formula, symmetry, case, functional, result, expt.
K₂HgGeSe₄, I4̄2m, -, HSE06 hybrid DFT, calculated lowest direct band-gap energy E_dir 2.647 eV; G_Hill 10.53 GPa; E_VRH 27.09 GPa; elastic stiffness constant C11 34.56 GPa; elastic stiffness constant C12 12.76 GPa; elastic stiffness constant C13 7.61 GPa, -
NbNO₅, P4/nmm, -, r2SCAN meta-GGA, calculated lowest direct band-gap energy E_dir 3.165 eV, -
AsNO, Cc, keeping the PNO lattice, HSE06 hybrid DFT, calculated lowest direct band-gap energy E_dir 5.255 eV; G_Hill 24.07 GPa; E_VRH 65.05 GPa; ν_VRH 0.351; longitudinal sound speed in the polycrystalline material 4.807 km s⁻¹; polycrystalline transverse sound velocity 2.301 km s⁻¹, -
ZrTiS₄, P2/m, -, DFT-LDA, calculated lowest direct band-gap energy E_dir 0.382 eV, -
Ba₅SnS₆, C2/m, -, HSE06 hybrid DFT, calculated lowest direct band-gap energy E_dir 2.835 eV, -
CdAc2O4, I4/mmm, -, r2SCAN meta-GGA, calculated lowest direct band-gap energy E_dir 3.241 eV, -
C₆H₄BrN₃, Fdd2, -, DD-r2SCANH+SOC, calculated lowest direct band-gap energy E_dir 4.916 eV, -
MgZn₃S₄, P3m1, -, HSE06@PBE, calculated lowest direct band-gap energy E_dir 3.518 eV, "Zn0.75Mg0.25S (alloy, P63mc): band gap 3.95 eV (film, 300 K, optical transmission)"